Calculated properties

Compound & Space group & Case & Theory & Remark & Result & measured \\
\hline
AgGaLaSc & F$\bar{4}$3m, no. 216 & (110) facet, 10.1 Å slab & HSE06 hybrid DFT & - & work function 3.2 eV & - \\
CaGa$_2$Rh$_3$ & P6/mmm, no. 191 & neutral Rh vacancy defect, calculated in a cell of 36 atoms & DFT (PBEsol) & - & density of states within about 0.4 eV of the Fermi level 0.578 states/eV per atom & - \\
WMo3S4Te4 & Pmm2 & neutral S vacancy (next to 3 Mo), 24-atom cell & r²SCAN+rVV10 & - & mean outward shift of the defect site's first shell of neighbours -0.026 Å; largest shift of a host atom 0.075 Å & - \\
AlOCl & - & neutral Cl vacancy in a sheet, 24-atom cell & DFT-LDA & - & net spin moment of the cell 1 μB; largest spin moment on one atom 0.237 μB & - \\
Mg$_2$N$_4$SiSn & P2$_1$, no. 4 & neutral N vacancy defect (site 1 of 4), calculated in a cell of 32 atoms & DFT-LDA & - & theoretical widest gap near the Fermi level 1.655 eV; theoretical gap between filled and empty levels 0.047 eV & - \\
PdSiZr & Pnma, no. 62 & vanadium on the Zr site, site fraction 1/8 & HSE06 hybrid DFT & - & theoretical gap between filled and empty levels 0.000 eV; net spin moment of the cell 1 μB; largest spin moment on one atom 2.042 μB & - \\
Co$_3$Cu$_6$Ti$_2$Zr & Fmmm, no. 69 & - & SevenNet-l3i5 (machine-learned potential) & - & bulk modulus 156 GPa & - \\
MoB-type BW & - & (100) facet, 7.8 Å slab & optB88-vdW & - & theoretical band gap 0.0 eV & bulk BW (I41/amd): band gap 0 eV (a metal, no gap) \\
CoFe$_6$NiPt$_2$ & P4mm, no. 99 & (110) facet, 3.8 Å slab & r2SCAN meta-GGA & - & mean distance to the nearest neighbour 2.447 Å; distance between the film's outermost nuclei 2.263 Å; shortest distance between two atoms 2.379 Å & - \\
CrMo$_5$N$_8$Ti$_2$ & P3m1, no. 156 & - & r2SCAN meta-GGA & - & density of states within about 0.4 eV of the Fermi level 0.449 states/eV per atom; spin polarisation near the Fermi level 13.41 %; largest spin moment on one atom 1.038 μB & - \\
Ga7Te10 & R32 & Cd substituting for Te (site 1 of 5), 1 in 20 & HSE06 hybrid DFT & - & theoretical widest gap near the Fermi level 0.697 eV; theoretical gap between filled and empty levels 0.000 eV & - \\
Fe4Pt4Ni & I4/mmm & (100) surface, 8.1 Å film & HISS & - & work function 4.4 eV & - \\
MgNiAu6 & P4/mmm & neutral Au-on-Ni antisite, 32-atom cell & DFT (PBEsol) & - & density of states within about 0.4 eV of the Fermi level 0.426 states/eV per atom & - \\
La$_3$Mg$_3$PdPt$_2$ & P$\bar{6}$2m, no. 189 & (10$\bar{1}$0) facet, 13.2 Å slab & HSEsol & - & density of states within about 0.2 eV of the Fermi level 0.647 states/eV per atom & - \\
AuMg$_4$Pd$_2$Rh & R$\bar{3}$m, no. 166 & (11$\bar{2}$0) facet, 11.1 Å slab & HSE06 hybrid DFT & - & density of states within about 0.2 eV of the Fermi level 0.295 states/eV per atom & - \\
BiO$_2$Zr$_2$ & I4/mmm, no. 139 & (101) facet, 7.1 Å slab & rMS-RPBEl & - & electron affinity 2.3 eV & - \\
RbNa2Bi & Fm-3m & (110) surface, 11.3 Å film & DFT (PBEsol) & - & electron affinity 2.7 eV & - \\
Pd$_5$Sn & R32, no. 155 & Li on the Pd site (next to 10 Pd and 2 Sn), site fraction 1/20 & r2SCAN meta-GGA & - & substitution energy -0.7 eV & - \\
Br$_2$GeIRb & P2$_1$/m, no. 11 & - & HSE06 hybrid DFT & doubtful: it relaxed to a cell whose proportions differ from the given one's by over 8% & theoretical widest gap near the Fermi level 3.204 eV; theoretical gap between filled and empty levels 3.204 eV & - \\
AgGe$_3$La$_2$Ni$_4$ & C222, no. 21 & As on the Ge site (4-fold site), site fraction 1/9 & DFT (PBEsol) & - & density of states within about 0.4 eV of the Fermi level 0.682 states/eV per atom & - \\
Cl$_6$Li$_2$Te & P$\bar{3}$1m, no. 162 & two-dimensional structure, N = 2 layers & rVV10 & - & hole mass (harmonic mean over directions) 7.072 m_e & - \\
B$_2$Ba$_2$CdO$_6$ & C2/m, no. 12 & (100) facet, 8.5 Å slab & HSE06 hybrid DFT & - & theoretical band gap 4.1 eV & - \\
Ga$_4$S$_3$Se & C2/m, no. 12 & - & PET-OMat-S+D3(BJ) (machine-learned potential) & - & energy of formation -0.7 eV/atom & - \\
HfTiMoNi & P4mm & (110) surface, 6.7 Å film & r2SCAN meta-GGA & - & mean distance to the nearest neighbour 2.606 Å; distance between the film's outermost nuclei 4.660 Å; shortest distance between two atoms 2.545 Å & - \\
Ba$_2$MgSr$_6$ & Immm, no. 71 & - & OFR2 & doubtful: it includes the strain energy of another functional's geometry & energy of formation 0.0 eV/atom & - \\
Al$_2$In$_5$Sb$_7$ & Imm2, no. 44 & neutral Sb vacancy defect (site 1 of 4), calculated in a cell of 28 atoms & HSE06 hybrid DFT & - & theoretical gap between filled and empty levels 0.000 eV & - \\
GeSb$_2$Se$_4$ & R3m, no. 160 & two-dimensional structure, 1 ML & LAK & doubtful & electron affinity 5.2 eV & - \\
C$_3$HfSi$_2$ & Imm2, no. 44 & La on the Hf site, site fraction 1/9 & r2SCAN meta-GGA & - & substitution energy 2.8 eV & - \\
Ag6Cu & R-3 & (11-20) surface, 11.2 Å film & DFT-LDA & - & density of states within about 0.2 eV of the Fermi level 0.298 states/eV per atom & - \\
Ti2PdN & R-3m & (11-20) surface, 5.9 Å film & r²SCAN+D3(BJ) & - & work function 3.4 eV & - \\
Hf6In5Sb & Cmmm & - & DFT (PBEsol) & - & volume 21 Å³/atom & - \\
AuTi$_2$V & P4/mmm, no. 123 & Cd on the Au site, site fraction 1/8 & r²SCAN+rVV10 & - & density of states within about 0.4 eV of the Fermi level 1.112 states/eV per atom & - \\